Q: What does revPBE give for Laves phase RbBi2?
A: The lattice constant a is 9.831 Å.
Measurements on RbBi2 (Fd-3m) find a = 9.609 Å (C15).

Q: What does r2SCAN0 give for Cd1 Eu1 Ge1 Se4 (Ama2)?
A: The lattice constant a is 10.838 Å, the b lattice parameter is 10.713 Å and the lattice parameter c is 6.697 Å.
In the lab, Cd1 Eu1 Ge1 Se4 (Ama2) shows a = 10.752, b = 10.627, c = 6.674 Å (293 K, X-ray diffraction, on the paper's own axes).

Task: estimate the revTPSS result for brownmillerite dicalcium ferrite.
Answer: lattice constant a 5.424 Å, b lattice parameter 14.730 Å and lattice parameter c 5.580 Å
Experiment gives it a = 5.425, b = 14.769, c = 5.598 Å (diffraction, on the paper's own axes).

Q: What does revTPSS give for monoclinic nickel diphosphide?
A: The lattice constant a is 6.281 Å, the b lattice parameter is 5.595 Å, the lattice parameter c is 5.595 Å and the lattice angle β is 120.48 °.
As measured, it has a = 6.374, b = 5.616, c = 5.629 Å (single crystal, 100 K, single-crystal X-ray diffraction, on the paper's own axes).

Task: estimate the MS2 result for double perovskite Ba2MgWO6 (Fm-3m).
Answer: lattice constant a 8.088 Å
Measurements on Ba2MgWO6 (Fm-3m) find a = 8.108 Å (diffraction).

Task: estimate the r²SCAN result for phenakite-type dilithium tetrafluoroberyllate.
Answer: lattice constant a 13.257 Å and lattice parameter c 8.856 Å
As measured, it has a = 13.281, c = 8.888 Å (X-ray diffraction).

Q: What does r2SCAN+D4 give for Cs2 Ge3 Mg1 Se8 (P212121)?
A: The lattice constant a is 7.707 Å, the b lattice parameter is 12.834 Å and the lattice parameter c is 17.840 Å.
Measurements on Cs2 Ge3 Mg1 Se8 (P212121) find a = 7.663, b = 12.724, c = 17.772 Å (293 K, diffraction, on the paper's own axes).

Task: estimate the LDA result for strontium magnesium tetrafluoride (P21).
Answer: lattice constant a 7.316 Å, b lattice parameter 16.601 Å, lattice parameter c 7.649 Å and lattice angle β 104.98 °

Q: What does revTPSS give for YCu (Pm-3m)?
A: The lattice constant a is 3.439 Å.
In experiments on it, a = 3.476 Å (CsCl type, 298 K).

Task: estimate the r²SCAN result for yttrium dialuminide (Fd-3m).
Answer: lattice constant a 7.855 Å
As measured, it has a = 7.853 Å (C15).

Q: What does HSE give for Ni2HfGa (Fm-3m)?
A: The lattice constant a is 6.041 Å.
Experiment gives Ni2HfGa (Fm-3m) a = 6.045 Å (diffraction).

Q: What does vdW-DF-cx give for Ba4Ge3S9Cl2 (P63)?
A: The lattice constant a is 9.728 Å and the lattice parameter c is 11.992 Å.
Experimentally, it has a = 9.82, c = 12.054 Å (hexagonal).

Q: What does HSE06+D3 give for ZnWO4 (P2/c)?
A: The lattice constant a is 4.659 Å, the b lattice parameter is 5.688 Å, the lattice parameter c is 4.887 Å and the lattice angle β is 90.58 °.
Experiment gives ZnWO4 (P2/c) a = 4.699, b = 5.729, c = 4.937 Å (single crystal, 293 K, single-crystal X-ray diffraction, on the paper's own axes).

Q: What does rev-vdW-DF2 give for FeV2O4 (Fd-3m)?
A: The lattice constant a is 8.358 Å.
In the lab, FeV2O4 (Fd-3m) shows a = 8.454 Å (cubic spinel, 298 K).

Task: estimate the GGA-PBEsol result for alpha-alane (aluminum trihydride).
Answer: lattice constant a 4.341 Å and lattice parameter c 11.781 Å
As measured, AlH3 (R-3c) has a = 4.449, c = 11.804 Å (α).

Task: estimate the LDA result for CsInCl3 (I4/m).
Answer: lattice constant a 16.452 Å and lattice parameter c 10.726 Å